With LDA, we obtain for the titanium niobium vanadium nitride Ti2Nb2VN5 [I4mm] (+2% biaxial strain parallel to (100)) a calculated E_gap of 0.00 eV.
With PBEsol, we obtain for Y3Si2Br [P-3m1] (on the lattice of Y3Si2I) an average DOS within approximately ±0.2 eV of the Fermi level of 0.329 states/eV per atom.
Calculations on CdI2-type vanadium ditelluride (+1% strain applied along the [0001] axis) with PBE+D3(BJ) yield a volume per atom of 23.4 Å^3/atom. Experiment gives unstrained VTe2 (C2/m) a volume of 24.47 Å³/atom (diffraction).
Calculations on Ga2PAs [R3m] (R3m-ordered, unlike-pair fraction 38%) with PBE yield a volume per atom of 22.3 Å^3/atom.